When ordered GaP0.5As0.5 (space group Pmn21, no. 31) (on the lattice of In2PAs) is calculated with PBEsol, the bulk modulus is 21 GPa.
We ran r2SCAN on ThAu (space group Cmcm) and found that its bulk modulus is 97 GPa.
Experimentally, Ta (Im-3m) has a bulk modulus of 196 GPa (single crystal, 298 K, ultrasonic pulse superposition). When body-centered cubic Ta is calculated with MACE-MPA-0 (machine-learned potential), the bulk modulus is 203 GPa.
Experimentally, Ge (Fd-3m) has a bulk modulus of 77 GPa (diamond structure, single crystal). When Ge is calculated with PBE, the bulk modulus is 57 GPa.
We ran SevenNet-0 (machine-learned potential) on chalcopyrite ZnGeAs2 and found that its bulk modulus is 58 GPa.
When CsMgBi (space group P4/nmm, no. 129) is calculated with LDA, the bulk modulus is 22 GPa.
When Ge9Si (space group R3m) is calculated with SevenNet-0 (machine-learned potential), the bulk modulus is 49 GPa.
We ran PET-OMat-S (machine-learned potential) on isoferroplatinum (Pt3Fe) (remark: not the ground state) and found that its bulk modulus is 205 GPa.
When Ca2Y2CBi2 (space group P-6m2, no. 187) is calculated with PET-MAD-S 1.6 (machine-learned potential), the bulk modulus is 48 GPa.
We ran r2SCAN on MgSnN2 (space group P3m1, no. 156) (on the lattice of MgGeN2) and found that its bulk modulus is 247 GPa.
We ran PBE on PbSn3O8 (space group Cmmm, no. 65) and found that its bulk modulus is 153 GPa.
When In3PAsSb (space group Imm2) is calculated with PBEsol, the bulk modulus is 53 GPa.
We ran SevenNet-0 (machine-learned potential) on Ta3Hf2C5 (space group C2/m, no. 12) and found that its bulk modulus is 303 GPa.
When BP (F-43m) is measured, the bulk modulus is 173 GPa. When BP (space group P63/mmc, no. 194) is calculated with GFN1-xTB (tight binding), the bulk modulus is 77 GPa.
We ran Stillinger-Weber (force field) on CdZn2S3 (space group P3m1, no. 156) and found that its bulk modulus is 82 GPa.
We ran MACE-MPA-0 (machine-learned potential) on Mn2CoPdNi4 (space group Pmmm, no. 47) and found that its bulk modulus is 175 GPa.
When Ti3Ga (space group I4/mmm, no. 139) is calculated with PBEsol, the bulk modulus is 127 GPa.
We ran MACE-MPA-0 (machine-learned potential) on Cr2WHfN4 (space group P3m1, no. 156) and found that its bulk modulus is 262 GPa.
When InGaO3 (space group P63/mmc) is calculated with r2SCAN, the bulk modulus is 198 GPa.
We ran PBE on L12 Ag3Mg (space group Pm-3m, no. 221) and found that its bulk modulus is 78 GPa.
Experimentally, ZnS (P63mc) has a bulk modulus of 76 GPa (single crystal). We ran PBEsol on wurtzite ZnS (space group P63mc) (started as wurtzite) and found that its bulk modulus is 79 GPa.
We ran PBEsol on SnGe2 (space group P3m1, no. 156) and found that its bulk modulus is 56 GPa.
When GaIn2B3Sb6 (space group P3m1, no. 156) is calculated with PET-MAD-S 1.6 (machine-learned potential), the bulk modulus is 59 GPa.
We ran SevenNet-l3i5 (machine-learned potential) on CoAgCu2Al6 (space group P3m1, no. 156) and found that its bulk modulus is 106 GPa.
We ran PET-MAD-S 1.6 (machine-learned potential) on Hg4SSe2Te (space group P3m1) (on the lattice of Cd4SSe2Te) and found that its bulk modulus is 52 GPa.
When CdZrO3 (space group Pm-3m) is calculated with PBEsol, the bulk modulus is 169 GPa.
When unstrained GaSb (F-43m) is measured, the bulk modulus is 56.2 GPa (300 K, from elastic constants). When GaSb (space group P63mc, no. 186) (on the lattice of InSb) is calculated with PBE, the bulk modulus is 16 GPa.
We ran PET-OMAD-S (machine-learned potential) on InBN2 (space group P-4m2) and found that its bulk modulus is 213 GPa.
When YCuSe2 (space group P21/c) is calculated with PET-OMat-S+D3(BJ) (machine-learned potential), the bulk modulus is 72 GPa.
We ran MACE-MPA-0 (machine-learned potential) on ordered Sn0.5Ge0.25Si0.25O2 (space group I-4, no. 82) and found that its bulk modulus is 191 GPa.
When TiNb (space group Cmmm, no. 65) is calculated with PBEsol, the bulk modulus is 148 GPa.
When Rb3Sr (space group Pm-3m, no. 221) is calculated with LDA, the bulk modulus is 5 GPa.